Computed values

InN (indium nitride) (P-6m2) by HSE (remark: without LO-TO splitting) => ω<sub>max</sub>(Γ) 307 cm-1; vs measured: InN (F-43m): highest zone-centre phonon 457 cm⁻¹ (film, Raman scattering)
Mo<sub>3</sub>WSSe<sub>7</sub> (P3m1), at 1.5 GPa by GFN1-xTB (tight binding) (remark: doubtful: it relaxed to a cell whose proportions differ from the given one's by over 8%; without LO-TO splitting) => ω<sub>max</sub>(Γ) 366 cm-1
Cu3SeF2 (Immm), on the lattice of Ag3SeF2 by GGA-PBEsol (remark: without LO-TO splitting) => ω<sub>max</sub>(Γ) 254 cm-1
V<sub>2</sub>CdTe<sub>4</sub> (C2/m) by GGA-PBEsol (remark: without LO-TO splitting) => ω<sub>max</sub>(Γ) 247 cm-1
GaMn<sub>3</sub> (Fm-3m) by LDA (remark: without LO-TO splitting) => ω<sub>max</sub>(Γ) 280 cm-1
ZnFe<sub>6</sub>Ge (P4/mmm), +1.6% biaxial strain in the (001) plane by GGA-PBEsol (remark: without LO-TO splitting) => ω<sub>max</sub>(Γ) 306 cm-1
PbCuAsO<sub>4</sub> (P-1) by GGA-PBEsol (remark: without LO-TO splitting) => ω<sub>max</sub>(Γ) 788 cm-1
PbCaSO<sub>6</sub> (P312) by vdW-DF2 (remark: without LO-TO splitting) => ω<sub>max</sub>(Γ) 627 cm-1
Ga<sub>2</sub>MoTa<sub>3</sub>C<sub>2</sub> (P3m1) by GGA-PBEsol (remark: without LO-TO splitting) => ω<sub>max</sub>(Γ) 687 cm-1
MgV<sub>2</sub>O<sub>6</sub> (magnesium metavanadate) (Amm2) by r²SCAN (remark: without LO-TO splitting) => ω<sub>max</sub>(Γ) 1077 cm-1; vs measured: MgV2O6 (monoclinic brannerite-type, C2/m): highest zone-centre phonon 922 cm⁻¹ (powder, 300 K, Raman)
VGeO<sub>4</sub> (I-4) by r²SCAN (remark: without LO-TO splitting) => ω<sub>max</sub>(Γ) 908 cm-1
Mo<sub>2</sub>Ta<sub>3</sub> (I4/mmm) by HSE (remark: without LO-TO splitting) => ω<sub>max</sub>(Γ) 236 cm-1